Computed values

Formula & Space group & System & measured & Functional & Remark & ρ(300 K) [micro-ohm cm] \\
\hline
PdAuAgIn & P4$_2$/mmc, no. 131 & - & - & r2SCAN & - & 7.9 \\
YTiRh$_2$ & P4/mmm, no. 123 & - & - & PBEsol & - & 33.3 \\
MoRh5 & P-62m & on the lattice of MoPd5 & - & PBEsol & - & 20.3 \\
Zr2CuB2 & Cmmm & - & - & PBEsol & - & 25.2 \\
ZnZr3 & P63/mmc & on the lattice of MgZr3 & - & PBEsol & doubtful & 151.8 \\
CoNi$_2$Al$_3$ & P$\bar{3}$m1, no. 164 & - & - & PBEsol & - & 8.7 \\
LuZr$_3$ & Pmm2, no. 25 & - & - & r2SCAN & - & 55.3 \\
Y$_2$Rh$_3$Al & R$\bar{3}$m, no. 166 & - & - & r2SCAN & - & 19.8 \\
Ti$_2$VAlC$_2$ & P3m1, no. 156 & - & - & PBEsol & doubtful & 37.8 \\
TiAs & P6$_3$/mmc, no. 194 & under 7.5 GPa pressure & - & PBEsol & - & 26.8 \\
Au$_2$Cu & I4/mmm, no. 139 & - & - & r2SCAN & - & 3.6 \\
Hf$_4$PtRh & P4/mmm, no. 123 & - & - & PBEsol & - & 24.7 \\
MgSi & Cmcm & - & - & r2SCAN & - & 19.8 \\
HfNiCuIn & F-43m & - & - & r2SCAN & - & 22.8 \\
HfTi$_3$P$_2$ & I4mm, no. 107 & - & - & PBEsol & - & 20.6 \\
cubic ReO$_3$ & - & - & resistivity = 9.2 μΩ cm (295 K) & r2SCAN & - & 5.9 \\
ZrAuZn & P6$_3$/mmc, no. 194 & - & - & r2SCAN & - & 26.5 \\
Ba$_2$SrNa & Cmmm, no. 65 & fixed Ba$_2$SrCa cell & - & r2SCAN & - & 59.1 \\
BaCuAl2 & R-3m & on the lattice of BaPtAl2 & - & r2SCAN & - & 33.5 \\
YScZn$_2$ & P4/mmm, no. 123 & - & - & PBEsol & - & 52.3 \\
Sc3S4 & I4/mmm & -1.6% biaxial strain in the (100) plane & - & r2SCAN & - & 23.0 \\
RhAg & P$\bar{3}$m1, no. 164 & fixed RhPd cell & - & r2SCAN & - & 8.7 \\
Sr$_4$Cd & Pm$\bar{3}$m, no. 221 & - & - & r2SCAN & - & 54.4 \\
Ir3Ga & P4/mmm & - & - & PBEsol & - & 14.4 \\